Simulation summary

| Crystal | Space group | System | observed | Method | Result |
|---|---|---|---|---|---|
| Mg<sub>3</sub>N<sub>2</sub> | No. 194 | temperature: 300 | - | r2SCAN meta-GGA | κ<sub>L</sub> along the highest-κ direction at 300 K (r2SCAN, BTE) 15.01 W/mK; directionally averaged lattice thermal conductivity κ<sub>l</sub> at 300 K for a monoisotopic composition (Peierls–Boltzmann equation, r2SCAN) 11.96 W/mK; τ<sub>4ph</sub>⁻¹/τ<sub>tot</sub>⁻¹ for heat-carrying modes (r2SCAN-BTE, T = 300 K) 4.3 %; Λ<sub>50</sub> at 300 K (phonon BTE, r2SCAN) 19.1 nm; aa component of the lattice thermal conductivity tensor at 300 K (BTE with r2SCAN force constants) 10.09 W/mK; lattice thermal cond. κ<sub>latt</sub> ∥ b (T = 300 K, r2SCAN, Boltzmann eq.) 10.09 W/mK |
| La<sub>2</sub>ScGa<sub>5</sub>O<sub>12</sub> | No. 5 | - | - | HSE06 hybrid DFT | computed bandgap 5.09 eV |
| Ba3Sc2S6 | R-3c | temperature: 300 | - | Boltzmann equation in the hybrid HSE06 | orientationally averaged κ<sub>ph</sub> at T = 300 K from the BTE with HSE06 force constants 2.09 W/mK; lattice contribution to the thermal conductivity at 300 K, minimized over direction (Boltzmann equation, HSE06 hybrid functional) 1.58 W/mK; max-to-min anisotropy ratio of the phonon thermal conductivity at 300 K from HSE06 BTE calculations 1.96; HSE06 average phonon linewidth-to-frequency ratio at 300 K 2.8 %; relative coherence contribution to the lattice thermal conductivity at 300 K (HSE06) 15 % |
| ordered CdTe<sub>0.8</sub>S<sub>0.2</sub> | No. 160 | - | - | r2SCAN+rVV10 | formation enthalpy -0.54 eV per atom |
| calcite-type AlBO<sub>3</sub> | - | temperature: 300 | - | r2SCAN meta-GGA | κ<sub>L</sub> along the highest-κ direction at 300 K (r2SCAN, BTE) 45.18 W/mK; directionally averaged lattice thermal conductivity κ<sub>l</sub> at 300 K for a monoisotopic composition (Peierls–Boltzmann equation, r2SCAN) 44.93 W/mK; τ<sub>4ph</sub>⁻¹/τ<sub>tot</sub>⁻¹ for heat-carrying modes (r2SCAN-BTE, T = 300 K) 3.3 %; Λ<sub>50</sub> at 300 K (phonon BTE, r2SCAN) 36.5 nm; aa component of the lattice thermal conductivity tensor at 300 K (BTE with r2SCAN force constants) 45.18 W/mK; lattice thermal cond. κ<sub>latt</sub> ∥ b (T = 300 K, r2SCAN, Boltzmann eq.) 45.18 W/mK |
| Hg<sub>9</sub>Sc<sub>2</sub>Ge<sub>4</sub>F<sub>24</sub> | No. 147 | - | - | r2SCAN+D4 | absolute reflectance anisotropy between polarizations at 633 nm 83 points |
| LaAgZnTeO<sub>6</sub> | No. 4 | temperature: 300 | - | HSE06 hybrid DFT | maximum directional lattice thermal conductivity κ<sub>lat</sub> at T = 300 K (BTE with HSE06 force constants) 1.88 W/mK; κ<sub>L</sub>,avg (300 K, isotopically pure, BTE, HSE06) 1.78 W/mK; relative contribution of four-phonon processes to the scattering of heat-carrying modes at 300 K, from the Boltzmann transport equation with HSE06 15.2 %; HSE06 BTE mean free path Λ<sub>50</sub> at 50% thermal conductivity accumulation at 300 K 21.6 nm; aa component of the lattice thermal conductivity tensor at 300 K (phonon Boltzmann equation, DFT-HSE06) 1.87 W/mK; κ<sub>L</sub> along b at 300 K (BTE, HSE06) 1.87 W/mK |
| Bi<sub>2</sub>O<sub>2</sub>(TeO<sub>3</sub>) | No. 36 | - | Bi2O2(TeO3) (Aem2): band gap = 3.21 eV | HSE06 with spin-orbit coupling | bandgap calculated using HSE06 with SOC 3.02 eV; VBM spin splitting (HSE06) 9 meV; HSE06 linear spin-splitting constant α<sub>VBM</sub> 0.14 eV Å; Rashba character of the spin texture around the valence band maximum in HSE06 70 %; proportion of spin along one axis at the top of the valence band (HSE06 functional) 96 %; overall uniaxial spin fraction at the valence band maximum in HSE06 96 % |
| HoCoSn | Pnma | - | - | r2SCAN meta-GGA | shear elastic modulus 51 GPa; E 127 GPa |
| CeHfO<sub>4</sub> | No. 13 | - | - | HSE06 hybrid DFT | formation enthalpy -3.50 eV per atom |
| ordered CsIn<sub>0.5</sub>Al<sub>0.5</sub>Se<sub>2</sub> | No. 15 | - | - | HSE06 hybrid DFT | computed bandgap 2.85 eV |
| SrLa<sub>3</sub>Te<sub>4</sub> | No. 221 | - | - | DFT (PBEsol) | shear elastic modulus 27 GPa; E 70 GPa |